Simulation summary

TaWC2 in P3m1 by DFT-r2SCAN → V/N 13.4 Å^3/atom
trigonal PbSi5C6 in No. 156 by DFT-PBE → V/N 11.7 Å^3/atom
rock-salt barium monoselenide, uniaxially strained by +2.4% along [111] by PET-OMat-S (machine-learned potential) → V/N 37.7 Å^3/atom; vs observed: unstrained BaSe (Fm-3m): volume = 35.94 Å³/atom (diffraction)
monoclinic Sn2Cu5Te7 in No. 5, uniaxially strained by -3% along [001] by DFT-PBEsol → V/N 27.1 Å^3/atom
rhombohedral strontium titanium oxide in No. 160 by PET-OMat-S+D3(BJ) (machine-learned potential) → V/N 12.0 Å^3/atom; vs observed: SrTiO3 (Pm-3m): volume = 11.85 Å³/atom (diffraction)
HfTaC2 in P4/mmm by MACE-MPA-0 (machine-learned potential) → V/N 11.8 Å^3/atom
trigonal In3P2As in No. 164 by PET-OMAD-S (machine-learned potential) → V/N 21.1 Å^3/atom
orthorhombic TiWAl6 in No. 65 by PET-MAD-S 1.6 (machine-learned potential) → V/N 15.1 Å^3/atom
WC-type chromium monocarbide in No. 187 by PW91 → V/N 8.3 Å^3/atom
AgAl3 in Cmmm by DFT-r2SCAN → V/N 16.3 Å^3/atom
orthorhombic ordered Ga0.5Al0.5N in No. 31 by DFT-PBE → V/N 11.2 Å^3/atom
orthorhombic MgScLuGe2 in No. 65 by DFT-PBEsol → V/N 19.7 Å^3/atom
cubic perovskite SrNbO3 in No. 221 by DFT-r2SCAN → V/N 13.2 Å^3/atom; vs observed: SrNbO3 (Pnma): volume = 13.07 Å³/atom (diffraction)
rhombohedral ordered Cd0.5Zn0.5S in No. 160 by DFT-PBE → V/N 22.9 Å^3/atom
CsCl-type rubidium chloride by DFT-PBE → V/N 32.2 Å^3/atom; vs observed: RbCl (Fm-3m): volume = 35.63 Å³/atom (diffraction)
cubic barium aluminum tantalate in No. 225, relaxed from R-3 by RPBE → V/N 13.3 Å^3/atom
tetragonal CoFeNi2 in No. 99, uniaxially strained by -1% along [001] by EAM (force field) → V/N 11.1 Å^3/atom
Mo2SSe2Te in P21/m, +1.2% biaxial strain in the (001) plane by PET-OMAD-S+D3(BJ) (machine-learned potential) → V/N 19.5 Å^3/atom
CaMg3O8 in R-3 by SevenNet-l3i5 (machine-learned potential) → V/N 10.6 Å^3/atom
MgZnNBr in R3m, at 1 GPa by r2SCAN+rVV10 → V/N 14.7 Å^3/atom
trigonal copper gallium disulfide in No. 156, ε_biax = -1% in the (0001) plane by PET-OMat-S (machine-learned potential) → V/N 19.1 Å^3/atom; vs observed: unstrained CuGaS2 (I-42d): volume = 18.75 Å³/atom (diffraction)
BaTiO3 in Amm2 by DFT-PBE → V/N 13.6 Å^3/atom; vs observed: volume = 12.87 Å³/atom (diffraction)
In3Al3N4As2 in P3m1 by MACE-MPA-0 (machine-learned potential) → V/N 17.2 Å^3/atom
10H-zinc(II) sulfide in No. 186, uniaxially strained by -3% along [1-100] by DFT-PBEsol → V/N 19.0 Å^3/atom; vs observed: unstrained ZnS (10-layer polytype, P63mc): volume = 19.76 Å³/atom (diffraction)